Computed values

Crystal & Space group & Case & Theory & Remark & Result & lab value \\
\hline
Ga2NAs & No. 156 & neutral point defect V_Ga (3-fold site), 36-atom cell, from the pure elements & GGA-PBEsol & - & E_form 0.90 eV & - \\
orthorhombic Sb2Se3 & Pnma & sheet, 1 layer & HSE06@PBE & - & electron affinity (EA) 4.22 eV & Sb2Se3 (Pnma): electron affinity 4.15 eV \\
TiVO4 & No. 7 & neutral point defect v_Ti, 36-atom cell, from the pure elements & r²SCAN & doubtful: it includes the strain energy of another functional's geometry & E_form 7.49 eV & - \\
ZnSiN2 (zinc silicon nitride) & No. 160 & (11-20) surface, 7.7 Å film & GGA-PBE & - & mean NN distance 1.770 Å; slab thickness d between the centres of the outermost atoms 6.911 Å; smallest interatomic separation 1.642 Å & - \\
InAlO3 & No. 161 & - & GGA-PBEsol & - & mean atomic volume 10.2 Å^3/atom & - \\
Zr2TaNb5N5 & No. 25 & point defect Sn_Nb (site 4 of 5), 1 in 10 & r²SCAN & - & electronic DOS in a window of about ±0.4 eV centered on the Fermi energy 0.538 states/eV per atom & - \\
C40 tantalum digermanide & - & - & GGA-PBEsol & - & unit cell dimension a 4.944 Å; c-axis lattice parameter 6.739 Å & a = 4.948 Å (CrSi2 type) \\
bcc lithium & - & - & DFT-LDA & - & calculated energy gap 0.00 eV & band gap 0 eV (bcc, a metal, no gap) \\
HfZrP2Cl2 & Pm & - & r2SCAN+rVV10 & doubtful & CBM effective mass 1.04 m_e & - \\
WC-type TaC & P-6m2 & (11-20) surface, 6.0 Å film & RPBE & - & WF 3.33 eV & TaC (Fm-3m): work function 3.93 eV (298 K) \\
RbAlO2 & Pna21 & - & GGA-PBE & - & mean atomic volume 16.1 Å^3/atom & RbAlO2 (Fd-3m): volume 15.47 Å³/atom (diffraction) \\
Sn3H & - & 2D sheet & GGA-PBEsol & - & WF 4.52 eV & - \\
SiO2 (silica) & - & thin film exposing the (001) face, about 7 Å thick, with Se for the outermost O & GGA-PBE & - & mean NN distance 1.700 Å; separation of the outermost nuclei along the surface normal 8.132 Å; substituent–host nearest-neighbor distance in the film 2.083 Å & - \\
Ag (silver) & - & thin film exposing the (001) face, about 8 Å thick, with Pt for the outermost Ag & GGA-PBE & doubtful & electronic DOS in a window of about ±0.2 eV centered on the Fermi energy 0.867 states/eV per atom & - \\
MoFe2B4 & Immm & - & GGA-PBEsol & - & mean atomic volume 8.1 Å^3/atom & volume 8.47 Å³/atom (diffraction) \\
Ga2AlPAs2 & No. 119 & (100) surface, 4.0 Å film & r²SCAN & - & electron affinity (EA) 3.68 eV & - \\
ScGaO3 & No. 161 & - & GGA-PBEsol & - & mean atomic volume 10.6 Å^3/atom & - \\
Ge7Sn & No. 156 & neutral point defect Sn_i, 32-atom cell, Ge-rich & GGA-PBE & doubtful: it includes the strain energy of another functional's geometry & E_form 2.36 eV & - \\
MnSnCl6 & R3 & sheet, 1 layer & rev-vdW-DF2 & - & max. atomic spin moment m_s 4.400 μB & - \\
Al2InGaTe3Se & No. 71 & (010) surface, 14.6 Å film & r²SCAN & - & electronic DOS in a window of about ±0.2 eV centered on the Fermi energy 0.419 states/eV per atom & - \\
W3MoO12 & P4 & Nb substituting for W (site 1 of 3), 1 in 6 & GGA-PBEsol & doubtful & substitution energy E_sub 0.14 eV & - \\
Ge3Si & Imm2 & (010) surface, 6.5 Å film, hydrogen-capped & GGA-PBEsol & - & electron affinity (EA) 3.66 eV & - \\
MoSSe & P3m1 & neutral S vacancy (site 2 of 4), 36-atom cell, from the pure elements & PBE+rVV10L & doubtful: it includes the strain energy of another functional's geometry & E_form 3.07 eV & - \\
α-silicon nitride & - & - & SCAN & doubtful: it includes the strain energy of another functional's geometry & heat of formation -1.33 eV/atom & formation enthalpy -828.7 kJ/mol (powder, 298.15 K, fluorine combustion calorimetry) \\
Sn2Ge2SSe3 & Pm & sheet, 1 layer & GGA-PBE & doubtful & electron affinity (EA) 3.88 eV & - \\
Ca6O4SeS & No. 164 & - & DFT-LDA & - & calculated largest gap near E_F 0.912 eV; calculated energy gap between occupied and unoccupied states 0.912 eV & - \\
NiAlO3 & No. 148 & - & GGA-PBEsol & - & calculated energy gap 0.00 eV & - \\
Ga2Al2SiO8 & C2/m & (001) surface, 22.4 Å film & GGA-PBEsol & - & ionization potential (IP) 6.61 eV & - \\
SnGeSi2O8 & No. 44 & - & r²SCAN & - & mean atomic volume 9.2 Å^3/atom & - \\
BaMn2P2 & - & (101) film, about 7 Å thick & RPBE & - & net magnetization 0.86 μ_B/atom & - \\
Hf2Te2H3F & No. 69 & - & GGA-PBEsol & - & mass density 6.161 g/cm^3; mean NN distance 2.160 Å; unit cell dimension a 7.836 Å; b-axis length 8.057 Å; c-axis lattice parameter 10.83 Å; mean nearest-neighbour (NN) distance of hydrogen for a coordination number of 2 1.968 Å & - \\
alpha-cristobalite-like carbon dioxide & - & (100) surface, 10.2 Å film & HSE03 & - & ionization potential (IP) 10.61 eV & - \\